{"formula": "Ni2CuAl", "sg": "P4/mmm", "xc": "DFT (PBEsol)", "bulk modulus [GPa]": 189}
{"formula": "Bi6O8S", "sg": "R-3, No. 148", "xc": "DFT-LDA", "electron effective mass [electron masses]": 0.38}
{"formula": "SnPbAg2S2Se2", "sg": "C2, No. 5", "xc": "DFT-LDA", "volume [Å³ per atom]": 24}
{"formula": "CdHg3S3Se", "sg": "R3m", "xc": "DFT (PBEsol)", "lowest optical phonon at the zone centre (negative if imaginary) [cm⁻¹]": 19.58}
{"formula": "AuInTe2", "sg": "I-42d", "xc": "PBEsol+SOC", "lowest optical phonon at the zone centre (negative if imaginary) [cm⁻¹]": 24.71}
{"formula": "CaB2SiO6", "sg": "R-3, No. 148", "xc": "DFT (PBEsol)", "shear modulus (Hill average) [GPa]": 79.34, "Young's modulus (Hill average) [GPa]": 201.9, "elastic constant C11 [GPa]": 374.7, "elastic constant C12 [GPa]": 93.64, "elastic constant C13 [GPa]": 80.76}
{"formula": "Ba2SiO4", "sg": "I4/mmm", "xc": "PBEsol+D3", "formation energy [eV per atom]": -3.1, "experimental value": "Ba2SiO4 (Pnma): formation enthalpy -2287.8 kJ/mol, or -3.3874 eV/atom (298 K)"}
{"formula": "Sr-Ca-Mg-Ga compound SrCaMg3Ga", "sg": "R3m, No. 160", "xc": "rMS-RPBEl", "volume [Å³ per atom]": 29}
{"formula": "Rh3In4", "sg": "Cmmm", "xc": "WC", "density of states within about 0.2 eV of the Fermi level [states/eV per atom]": 0.490}
{"formula": "ordered GeI0.5Br1.5", "sg": "P-3m1, No. 164", "xc": "HSE06 hybrid DFT", "theoretical band gap [eV]": 2.7}
{"formula": "AlInN2", "sg": "P-4m2", "case": "+3% uniaxial strain along [100]", "xc": "r2SCAN+D3(BJ)", "lowest optical phonon at the zone centre (negative if imaginary) [cm⁻¹]": 213.8, "mean electronic relative permittivity": 5.690, "long-wavelength refractive index (mean over directions)": 2.385}
{"formula": "ZrGeO4", "sg": "C2/m, No. 12", "xc": "r2SCAN meta-GGA", "remark": "doubtful", "electron effective mass [electron masses]": 0.59}
{"formula": "tungsten aluminum oxide WAlO4", "sg": "C2/m, No. 12", "case": "+1% biaxial strain in the (010) plane, other dimensions held", "xc": "r2SCAN meta-GGA", "lowest optical phonon at the zone centre (negative if imaginary) [cm⁻¹]": 155.2}
{"formula": "B4P2AsSb", "sg": "P-4m2", "case": "-4.5% uniaxial strain along [001]", "xc": "DFT (PBEsol)", "energy relative to the unstrained cell [meV/atom]": 21.17, "uniaxial stress, positive in tension [GPa]": -10.78}
{"formula": "Y-Ti-Mn compound YTi2Mn3", "sg": "P4/mmm, No. 123", "xc": "r2SCAN meta-GGA", "remark": "doubtful", "density [g/cm³]": 5.417, "mean distance to the nearest neighbour [Å]": 2.769, "lattice constant a [Å]": 3.287, "lattice constant c [Å]": 9.916, "mean distance from the Mn site to its first shell of neighbours [Å]": 2.986}
{"formula": "TaNi2Ga", "sg": "P4/mmm", "case": "on the lattice of VNi2Ga", "xc": "r2SCAN meta-GGA", "theoretical band gap [eV]": 0.0}
{"formula": "Au-Ag-Sn compound Au3Ag2Sn", "sg": "R32, No. 155", "xc": "PET-OMat-S (machine-learned potential)", "formation energy [eV per atom]": -0.1}
{"formula": "Nb-Pt-Al compound Nb2PtAl3", "sg": "Cmmm, No. 65", "case": "+1% biaxial strain in the (001) plane", "xc": "HSE06 hybrid DFT", "density of states within about 0.2 eV of the Fermi level [states/eV per atom]": 0.264, "energy relative to the unstrained cell [meV/atom]": 2.851, "mean in-plane stress, positive in tension [GPa]": 2.689}
{"formula": "Y-Zr-Pt-Rh compound Y2Zr4Pt5Rh", "sg": "I4/mmm, No. 139", "xc": "DFT (PBEsol)", "transverse speed of sound in a polycrystal [km/s]": 1.800, "elastic Debye temperature [K]": 226.6}
{"formula": "Ag2KPTe4", "sg": "I-42m, No. 121", "xc": "r2SCAN meta-GGA", "remark": "doubtful: the gap is so narrow that the bands may be inverted", "electron effective mass [electron masses]": 0.59}
{"formula": "KScSSe", "sg": "P3m1", "xc": "WC", "remark": "doubtful", "hole mass (harmonic mean over directions) [m_e]": 0.474}
{"formula": "iron boride FeB", "sg": "Cmcm, No. 63", "case": "+6.75% shear strain between [100] and [001]", "xc": "DFT (PBEsol)", "remark": "without LO-TO splitting", "highest zone-center phonon [cm⁻¹]": 773}
{"formula": "tin lead oxide Sn5Pb3O12", "sg": "P1, No. 1", "xc": "DFT (PBEsol)", "volume [Å³ per atom]": 15}
{"formula": "Ta2Nb3WC6", "sg": "P3m1", "xc": "DFT (PBEsol)", "density of states within about 0.4 eV of the Fermi level [states/eV per atom]": 0.372, "shear modulus (Hill average) [GPa]": 220.0, "Young's modulus (Hill average) [GPa]": 542.9, "elastic constant C11 [GPa]": 614.5, "elastic constant C12 [GPa]": 180.9, "elastic constant C13 [GPa]": 223.3}
{"formula": "Ni-Ag compound NiAg5", "sg": "Cmmm, No. 65", "case": "+1.5% biaxial strain in the (001) plane, other dimensions held", "xc": "DFT-LDA", "theoretical band gap [eV]": 0.0}
{"formula": "RbK4CuO2Te", "sg": "P4/mmm", "xc": "r2SCAN+D4", "remark": "without LO-TO splitting", "highest zone-center phonon [cm⁻¹]": 636}
{"formula": "tetragonal scheelite VBiO4", "sg": "I4_1/a, No. 88", "case": "-1% biaxial strain in the (001) plane", "xc": "DFT (PBEsol)", "theoretical band gap [eV]": 2.1}
{"formula": "ordered Mg0.2Cd0.4Zn0.4S", "sg": "Imm2, No. 44", "case": "+1% biaxial strain in the (001) plane", "xc": "r2SCAN meta-GGA", "remark": "without LO-TO splitting", "highest zone-center phonon [cm⁻¹]": 382}
{"formula": "MgHgS2", "sg": "R3m", "case": "on the lattice of MgCdS2", "xc": "HSE06 hybrid DFT", "theoretical band gap [eV]": 1.7}
{"formula": "ilmenite NbLiO3", "case": "+4.5% shear strain between [1-100] and [11-20]", "xc": "DFT-LDA", "theoretical smallest direct gap [eV]": 3.871, "experimental value": "unstrained NbLiO3 (R3c): smallest direct gap 4.12 eV (optical absorption)"}
{"formula": "RbZn2BO3Cl2", "sg": "R32", "case": "at 3 GPa", "xc": "SevenNet-0 (machine-learned potential)", "volume [Å³ per atom]": 20}
{"formula": "InB4N4P", "sg": "R3m, No. 160", "xc": "HSE06 hybrid DFT", "formation energy [eV per atom]": -0.1}